Computed values

Within PBEsol, Zn_Si in Cu5Si (No. 8) (substituted fraction x = 1/6) is found to have a mean density of states in a window of roughly ±0.4 eV centred on EF of 0.293 states/eV per atom.

Sr4Mg3 (No. 65) was studied in r2SCAN, where its mean density of states in a window of roughly ±0.4 eV centred on EF equals 1.022 states/eV per atom.

Within GFN1-xTB (tight binding), TiMo3S4Se4 (No. 156) (remark: doubtful: it relaxed to a cell whose proportions differ from the given one's by over 8%) is found to have a mean density of states in a window of roughly ±0.4 eV centred on EF of 0.229 states/eV per atom.

Within optPBE-vdW, AgCu2AuSn2 (C2/c) is found to have a mean density of states in a window of roughly ±0.4 eV centred on EF of 0.335 states/eV per atom.

Within HSE06, V_Al⁰ (next to 9 Al, 2 La and 1 Pd) in LaPdAl11 (No. 2) (26-atom supercell) is found to have a mean density of states in a window of roughly ±0.4 eV centred on EF of 0.367 states/eV per atom.

Within optB88-vdW+SOC, C38-type MnAlGe is found to have a mean density of states in a window of roughly ±0.4 eV centred on EF of 0.527 states/eV per atom, a largest local magnetic moment (spin contribution) of 2.062 Bohr magnetons and a maximum absolute local orbital moment of 0.023 Bohr magnetons. As measured, it has an ordered moment of 1.4 μB (powder, for Mn, neutron diffraction).

C_N (next to 3 In and 3 Nb) in In2TaNbN4 (No. 187) (doped with 25% carbon) was studied in r2SCAN, where its mean density of states in a window of roughly ±0.4 eV centred on EF equals 0.353 states/eV per atom.

TaNbV2N4 (No. 187) was studied in SCAN+rVV10, where its mean density of states in a window of roughly ±0.4 eV centred on EF equals 0.287 states/eV per atom.

V_Cu⁰ in La2CuAl3 (No. 194) (36-atom supercell) was studied in HSE06, where its mean density of states in a window of roughly ±0.4 eV centred on EF equals 0.457 states/eV per atom.

Within r2SCAN+SOC, Ag_Cu (site 1 of 2) in Hf2Cu3Ga (No. 69) (doped with 5.56% silver) (remark: doubtful: the cells may differ in a second way, such as a distortion that only some of them made, so their differences needn't come from the stated change) is found to have a mean density of states in a window of roughly ±0.4 eV centred on EF of 0.644 states/eV per atom.

NbW3S5Te3 (No. 156) was studied in LDA, where its mean density of states in a window of roughly ±0.4 eV centred on EF equals 0.281 states/eV per atom.

Te_As⁰ in Pd7ZnAs2Te2 (No. 139) (24-atom supercell) was studied in vdW-DF-C09, where its mean density of states in a window of roughly ±0.4 eV centred on EF equals 0.410 states/eV per atom.

Within r2SCAN-L, L12 CrPt3 (No. 221) is found to have a mean density of states in a window of roughly ±0.4 eV centred on EF of 1.085 states/eV per atom, a spin polarisation in the vicinity of the Fermi level of 53.83 % and a largest local magnetic moment (spin contribution) of 2.884 Bohr magnetons. As measured, CrPt3 (Pm-3m) has an ordered moment of 2.22 μB (for Cr, 300 K, ordered alloy).

La_Sr in SrPdAgSi2 (No. 119) (substituted fraction x = 1/5) was studied in HSE06, where its mean density of states in a window of roughly ±0.4 eV centred on EF equals 0.331 states/eV per atom.

Ag substituting for Au in AuZnGe (F-43m) (1 in 8) was studied in r2SCAN+rVV10, where its mean density of states in a window of roughly ±0.4 eV centred on EF equals 0.268 states/eV per atom.

Zr6TiC7 (No. 12) was studied in r2SCAN, where its mean density of states in a window of roughly ±0.4 eV centred on EF equals 0.144 states/eV per atom.

V_Rh⁰ in BaRh2Zn2 (No. 139) (25-atom supercell) was studied in optPBE-vdW, where its mean density of states in a window of roughly ±0.4 eV centred on EF equals 0.466 states/eV per atom.

W_Ti⁰ in TiWB2 (No. 38) (28-atom supercell) was studied in optB86b-vdW, where its mean density of states in a window of roughly ±0.4 eV centred on EF equals 0.280 states/eV per atom.

A neutral Si vacancy (site 1 of 3) in Ca2Cu4Si3P (P4mm) (30-atom cell) was studied in HSE12s, where its mean density of states in a window of roughly ±0.4 eV centred on EF equals 0.218 states/eV per atom.

Sc3HfAl8 (No. 8) was studied in r2SCAN+D3(BJ)+SOC, where its mean density of states in a window of roughly ±0.4 eV centred on EF equals 0.443 states/eV per atom.

Within PBEsol, Zr6In2N (No. 225) is found to have a mean density of states in a window of roughly ±0.4 eV centred on EF of 0.993 states/eV per atom.

Within LDA, B_i⁰ in PtAgBi2O6 (No. 146) (30-atom supercell) is found to have a mean density of states in a window of roughly ±0.4 eV centred on EF of 0.053 states/eV per atom.

Co3Pt3Ni (R3m) was studied in PBEsol, where its mean density of states in a window of roughly ±0.4 eV centred on EF equals 1.161 states/eV per atom, its spin polarisation in the vicinity of the Fermi level equals -54.23 % and its largest local magnetic moment (spin contribution) equals 1.936 Bohr magnetons.

TaCoTe2 (No. 14) was studied in HSEsol, where its mean density of states in a window of roughly ±0.4 eV centred on EF equals 0.259 states/eV per atom.

Within rMGGAC, Se_N (next to 3 Nb and 3 Ta) in Ta2Nb3CN4 (No. 187) (substituted fraction x = 1/16) is found to have a mean density of states in a window of roughly ±0.4 eV centred on EF of 0.261 states/eV per atom.

Within r2SCAN, MnPt4Pd3 (No. 139) is found to have a mean density of states in a window of roughly ±0.4 eV centred on EF of 1.021 states/eV per atom, a spin polarisation in the vicinity of the Fermi level of 0.92 % and a largest local magnetic moment (spin contribution) of 4.166 Bohr magnetons.

Within BEEF-vdW, Ga_Sb in Pd6Ge2Sb (No. 157) (substituted fraction x = 1/6) is found to have a mean density of states in a window of roughly ±0.4 eV centred on EF of 0.209 states/eV per atom.

Within r2SCAN+rVV10, Ti4FeZn (No. 123) is found to have a mean density of states in a window of roughly ±0.4 eV centred on EF of 0.725 states/eV per atom.

Within HSE06, Mg2Au9Zn (No. 123) (remark: doubtful) is found to have a mean density of states in a window of roughly ±0.4 eV centred on EF of 0.228 states/eV per atom.

Within HSE06, Ir_Co (site 2 of 8) in Co4Pd3 (No. 156) (doped with 12.5% iridium) is found to have a mean density of states in a window of roughly ±0.4 eV centred on EF of 0.458 states/eV per atom, a spin polarisation in the vicinity of the Fermi level of -46.89 %, a cell spin magnetic moment of 16.95 Bohr magnetons and a largest local magnetic moment (spin contribution) of 2.339 Bohr magnetons.

V_Pd⁰ in FePtPdCu (No. 119) (32-atom supercell) was studied in r2SCAN+rVV10, where its mean density of states in a window of roughly ±0.4 eV centred on EF equals 0.436 states/eV per atom, its spin polarisation in the vicinity of the Fermi level equals -42.99 %, its cell spin magnetic moment equals 31.93 Bohr magnetons and its largest local magnetic moment (spin contribution) equals 3.495 Bohr magnetons.

Within BLYP, Sc4AsBi3 (No. 65) is found to have a mean density of states in a window of roughly ±0.4 eV centred on EF of 0.242 states/eV per atom.